Task: estimate the PBEsol result for monoclinic HfTaTi2Si4 (Pm).
Answer: V/N 15.2 Å³ per atom

Task: estimate the r2SCAN result for monoclinic Zr2N2O (P21/m) (P21/m before relaxation).
Answer: V/N 12.8 Å³ per atom

Task: estimate the MACE-MPA-0 (machine-learned potential) result for titanium(IV) oxide(B) (C2/m) (biaxially strained by +1.5% in the (100) plane).
Answer: V/N 12.5 Å³ per atom
As measured, unstrained TiO2 (P42/mnm) has a volume of 10.41 Å³/atom (diffraction).

Q: What does r2SCAN give for tetragonal hafnium zirconate (I-4m2)?
A: The V/N is 14.2 Å³ per atom.

Q: What does SevenNet-l3i5 (machine-learned potential) give for tetragonal SrCaRu2O6 (I-42m) (ε_[100] = -3%, uniaxial)?
A: The V/N is 12.0 Å³ per atom.

Q: What does rigid-ion Morse (force field) give for trigonal BaSr2Ti2SnO9 (P3m1)?
A: The V/N is 12.7 Å³ per atom.

Q: What does GFN1-xTB (tight binding) give for tetragonal GeSi9 (I-4m2)?
A: The V/N is 22.2 Å³ per atom.

Task: estimate the r2SCAN result for monoclinic Si4GeSn3 (P2).
Answer: V/N 25.5 Å³ per atom